MnS₂ (P6₃mc), -2.4% (0001) biaxial strain
functional: r2SCAN+rVV10
remark: doubtful
total energy per atom referenced to zero strain: 11.05 meV/atom

MgCd2F6 (P-31m)
functional: PBEsol
volume: 13.1 Å^3/atom

Rh₄Y₃CeP₄ (C2), ε_biax = +2% in the (001) plane, all other strains zero
functional: HSE06
remark: doubtful: the average over energy may be far from the value at the Fermi level itself, and can even change the other way
DOS near EF (about ±0.4 eV): 0.449 states/eV per atom

SnGe₄Se₅ (Immm)
functional: OFR2
calculated electronic band gap: 0.00 eV

PdSr₃Ca (I4mm)
functional: HSE06
calculated electronic band gap: 0.00 eV

HfSrS₃ (R-3)
functional: HSE06
crystal density: 4.763 g/cc
mean nearest-neighbour distance: 2.603 angstrom
unit cell dimension a: 6.752 angstrom
unit-cell edge length c: 19.20 angstrom
mean distance between the strontium site and the 6 closest atoms: 2.990 angstrom

C₁₈H₁₂ (C2/c)
functional: HSE06+D3
calculated electronic band gap: 3.22 eV
experiment: optical gap 3.3 eV (20 K, transmission EELS)

Hg3ZnSe3Te (Pm)
functional: r²SCAN
mean distance between the mercury site and the 4 closest atoms: 2.707 angstrom

C14H14Cl2N2OZn (P-1)
functional: r²SCAN
remark: doubtful
CBM effective mass: 5.27 m0

Cu₃Ag₅ (P2/m), -0.8% (001) biaxial strain
functional: r²SCAN
unit cell dimension a: 6.879 angstrom
b-axis length: 2.802 angstrom
unit-cell edge length c: 6.989 angstrom
crystal density: 10.07 g/cc
mean nearest-neighbour distance: 2.604 angstrom
shortest Cu–neighbor distance in the first coordination shell: 2.496 angstrom

MnFe4Co2Ni (I4/mmm)
functional: PBEsol
heat of formation: 0.07 eV atom⁻¹

ScBi₂S₄Cl (C2/m)
functional: HSE06
calculated min. direct gap: 2.890 eV